{"compound": "Cr₂Ni₆Ir", "space_group": "Fmmm", "method": "r²SCAN", "plasma frequency ωp [eV]": 2.75, "root mean square (RMS) electron velocity on the Fermi surface [×10⁵ m/s]": 1.60, "ρ0λ product [×10⁻¹⁶ Ω m²]": 12.4, "ħω_p,min [eV]": 2.17, "maximum plasma frequency [eV]": 3.07, "ρλ product along the best axis [×10⁻¹⁶ Ω m²]": 9.84}
{"compound": "RbBiClF₃", "space_group": "C2/m", "method": "r²SCAN", "b-axis hole effective mass [m_0]": 5.0, "a-axis hole effective mass [m_0]": 8.6}
{"compound": "Ba₂LaF₈", "space_group": "Immm", "method": "r²SCAN", "average volume per atom [Å³/atom]": 15.4}
{"compound": "strontium magnesium fluoride", "space_group": "Cmc2₁", "method": "HSE", "computed bandgap [eV]": 9.12}
{"compound": "AgPd6Se8", "space_group": "R-3", "method": "r²SCAN", "Ag 4d contribution to N(EF) in states per eV per Ag atom": 0.046, "Pd 4d contribution to N(EF) in states per eV per Pd atom": 0.45, "Se 4p contribution to N(EF) in states per eV per Se atom": 0.52}
{"compound": "SrMnInCl₅", "space_group": "C2/c", "method": "r2SCAN+U+rVV10 shifted to the HSE06 gap", "refractive index at 589 nm at 4° to the c axis": 1.78, "n(589 nm) nearly ⊥ bc": 1.81, "b-axis refractive index at 589 nm": 1.83}
{"compound": "BaW4O12", "space_group": "Im-3m", "method": "r2SCAN+U", "interband contribution to ε2 at 3 eV": 0.04, "interband contribution to ε2 at 5 eV": 6.2}
{"compound": "Na2Ca4ZrNbSi4O17F", "space_group": "P21", "method": "r²SCAN", "m*_DOS (electrons) [m_0]": 20, "effective DOS Nc (T = 300 K) [cm⁻³]": 2.2e+21, "CB1–CB2 separation [eV]": 0.00, "effective mass of holes [m_0]": 12, "density-of-states mass md* for holes [m_0]": 7.9, "effective density of states in the valence band at 300 K [cm⁻³]": 5.6e+20}
{"compound": "Rb₃WF₇", "space_group": "P4/mbm", "method": "r2SCAN+U", "magnetization [T]": 0.12}
{"compound": "Sr₂CuZn₄Si₃", "space_group": "P4̄m2", "method": "r²SCAN", "interband contribution to ε2 at 0.5 eV": 27, "interband contribution to ε2 at 0.75 eV": 18, "interband contribution to ε2 at 1 eV": 20, "interband contribution to ε2 at 1.25 eV": 17, "interband contribution to ε2 at 1.5 eV": 13, "interband contribution to ε2 at 2 eV": 17}
{"compound": "La2Rh4GaP3", "space_group": "P-4m2", "method": "r²SCAN", "resistivity × MFP, worst axis [×10⁻¹⁶ Ω m²]": 45.6}
{"compound": "Ni₂MnSe₄", "space_group": "C2/m", "method": "r²SCAN", "mean Bader basin volume V_Bader of Ni [Å³]": 10.9, "mean Bader basin volume V_Bader of Mn [Å³]": 11.0, "mean Bader basin volume V_Bader of Se [Å³]": 23.8}
{"compound": "Cs₂PaPu₂Se₆", "space_group": "C2/m", "method": "HSE", "computed bandgap [eV]": 2.22}
{"compound": "BaZnCl₄", "space_group": "Pnna", "observed": "BaZnCl4 (Pbcn): volume 28.37 Å³/atom (diffraction)", "method": "r2SCAN+rVV10", "average volume per atom [Å³/atom]": 27.9}
{"compound": "CuMgSi₂O₆", "space_group": "C2/c", "method": "r2SCAN+U", "computed smallest valence-to-conduction band separation at the same k-point [eV]": 2.28}
{"compound": "CrNbS₄", "space_group": "P2/m", "method": "r2SCAN+rVV10", "resistivity × MFP, worst axis [×10⁻¹⁶ Ω m²]": 568}
{"compound": "Rb₂NbBr₄Cl₂", "space_group": "I4/mmm", "method": "r2SCAN+rVV10", "magnetic moment [μB per atom]": 0.00}
{"compound": "Rb₃La₂CeS₆", "space_group": "C2/m", "method": "r2SCAN+rVV10", "magnetic moment [μB per atom]": 0.08}
{"compound": "Ga₂GeSb", "space_group": "I4̄2d", "method": "r2SCAN+rVV10", "absolute value of eQV_zz/h at the germanium nucleus [MHz]": 3.07, "highest zero-field quadrupole resonance frequency of the Ge nuclei [MHz]": 0.512, "EFG tensor eigenvalue Vzz for Sb [×10²¹ V/m²]": 0.14, "asymmetry parameter of the electric field gradient at Sb": 0.00, "absolute value of eQV_zz/h at the antimony nucleus [MHz]": 1.86, "highest zero-field quadrupole resonance frequency of the Sb nuclei [MHz]": 0.559}
{"compound": "K₂NdPmTe₄", "space_group": "P2/m", "method": "r2SCAN+rVV10", "potassium 3p occupation number per atom": 6.0, "normalized first moment of the occupied K 3p projected density of states about the VBM [eV]": -13.64, "neodymium 5d occupation number per atom": 1.9, "promethium 5d occupation number per atom": 1.9, "tellurium 5s occupation number per atom": 1.7, "normalized first moment of the occupied Te 5s projected density of states about the VBM [eV]": -9.98}
{"compound": "SrYCuSe2S", "space_group": "Cmcm", "method": "r²SCAN", "m*_DOS (electrons) [m_0]": 0.61, "effective DOS Nc (T = 300 K) [cm⁻³]": 1.2e+19, "CB1–CB2 separation [eV]": 0.44, "effective mass of holes [m_0]": 0.91, "density-of-states mass md* for holes [m_0]": 1.0, "effective density of states in the valence band at 300 K [cm⁻³]": 2.6e+19}
{"compound": "Sr3TeSe2", "space_group": "Immm", "method": "r2SCAN+rVV10", "ΔHf [eV atom⁻¹]": -2.25}
{"compound": "U3Rh3Sb4", "space_group": "I-43d", "method": "r²SCAN", "plasma frequency ωp [eV]": 1.24, "root mean square (RMS) electron velocity on the Fermi surface [×10⁵ m/s]": 1.18, "ρ0λ product [×10⁻¹⁶ Ω m²]": 41.8}
{"compound": "Sc₃S₄", "space_group": "Cmmm", "method": "r²SCAN", "scandium 3d occupation number per atom": 1.7, "sulfur 3p occupation number per atom": 4.8, "centroid of the occupied S 3p PDOS (EF = 0) [eV]": -4.33}